Computed values

In experiments on HfN (Fm-3m) at ambient pressure, the volume is 11.53 Å³/atom (diffraction).
Q: What does CHGNet 0.3.0 (machine-learned potential) give for rock salt hafnium nitride (Fm-3m) (at 8 GPa)?
A: The mean atomic volume is 11.3 Å³/atom.

When MoSe1.5Te0.5 (alloy, P63/mmc) is measured, the optical gap is 1.42 eV (1 layer, photoluminescence peak).
Q: What does PBE0 give for ordered MoSe<sub>1.5</sub>Te<sub>0.5</sub> (P3m1) ((0001) in-plane biaxial strain of -1%)?
A: The computed direct band gap is 2.281 eV.

In experiments on TiO2 (anatase, I41/amd), the smallest direct gap is 3.98 eV (experiment quoted from earlier work).
Q: What does LDA give for titanium dioxide (TiO<sub>2</sub>) (Pnma)?
A: The computed direct band gap is 3.076 eV.

Task: estimate the SevenNet-l3i5 (machine-learned potential) result for SiGe7 (P-43m) (-0.5% biaxial strain in the (001) plane).
Answer: mean atomic volume 23.2 Å³/atom

Task: estimate the SevenNet-0 (machine-learned potential) result for tetragonal Sr2HfNbO6 (P4/mmm, tetragonal) (cell parameters taken from Ba2HfNbO6).
Answer: bulk modulus 134 GPa

Task: estimate the r2SCAN result for ordered Si<sub>0.5</sub>Ge<sub>0.5</sub>O<sub>2</sub> (F-43m).
Answer: ΔE<sub>f</sub> -2.34 eV atom⁻¹

Task: estimate the PBE result for lanthanum scandate (LaScO<sub>3</sub>) (P3m1).
Answer: effective mass of electrons 1.05 m0

Task: estimate the HSE06 result for AlB<sub>3</sub>P<sub>4</sub> (P-6m2).
Answer: computed energy gap 0.95 eV

Task: estimate the PBEsol result for GeSi2O6 (C222) (remark: doubtful).
Answer: direction-averaged hole mass m<sub>h</sub> (harmonic mean) 3.024 m0

As measured, unstrained CdGa2S4 (I-4) has a hole mass of 0.59 m_e (single crystal, 10 K, analysis of measured exciton spectra).
Q: What does SCAN give for cadmium thiogallate (CdGa<sub>2</sub>S<sub>4</sub>) (Fd-3m) (using the CdIn<sub>2</sub>S<sub>4</sub> cell parameters)?
A: The direction-averaged hole mass m<sub>h</sub> (harmonic mean) is 0.800 m0.

Q: What does PBEsol give for NbVC2 (P4/mmm)?
A: The bulk modulus is 316 GPa.

Q: What does PBEsol give for Co<sub>3</sub>Ni (P6<sub>3</sub>/mmc)?
A: The total magnetic moment per atom is 1.36 Bohr magnetons per atom.